First-principles data

r2SCAN meta-GGA predicts that KLaHfO₄ [P4/nmm] has a mean specific surface energy of the Wulff polyhedron of 0.54 J/m^2, a fraction of the Wulff shape covered by the predominant {hkl} family of 58 %, a Wulff shape flatness of 3.05, an equilibrium crystal shape (ECS) elongation of 1, a Wadell sphericity of the Wulff polyhedron of 0.74 and a formation energy ΔEf for a 5 nm crystallite of -3.251 eV/atom.
In experiments on Sc (Fm-3m), the volume is 23.41 Å³/atom (diffraction). DFT (PBE) gives Sc [Fm3̄m] a volume of 25 A^3/atom.
RPBE gives the (001) surface of LaCoGe3 [I4mm] a DFT-RPBE energy of side-by-side H₂ dissociation products of 0.65 eV.
r2SCAN meta-GGA predicts that PbFCl-type CaBrF has a volume of 21 A^3/atom.
DFT (PBEsol) predicts that AgCdInS₃ [P1] (compare: mixture) has a volume V from the PBE functional revised for solids (PBEsol) of 24.13 A^3/atom and a formation energy calculated with the PBEsol functional of -0.488 eV/atom.
r2SCAN meta-GGA gives MgZn2-type ScOs₂ a ΔHf of -0.4 eV/atom.
r2SCAN meta-GGA predicts that the (100) facet of SrNiGe [Pnma] (ISPIN = 1) has a surface energy σ of 0.9 J/m^2.
r2SCAN meta-GGA predicts that the (110) facet of CaLuAg₂ [Fm3̄m] has an electron work function of 3.1 eV.
r2SCAN meta-GGA predicts that the (130) facet of LiPdZn [Cmmm] has an electron work function of 3.4 eV.
HSE06 hybrid DFT gives YGaGeO₅ [C2/c] a calculated lowest direct bandgap of 5.03 eV.
r2SCAN predicts that silicon (dopant: thallium, concentration: 10^20.16 atoms/cm³, growth temperature: 900 °C) has a log₁₀ of the hole density in cm⁻³ of 19.55 and an acceptor level measured from the valence-band edge of 0.122 eV.
r2SCAN meta-GGA predicts that cubic double perovskite Sr₂GaSbO₆ has a ΔHf of -2.5 eV/atom.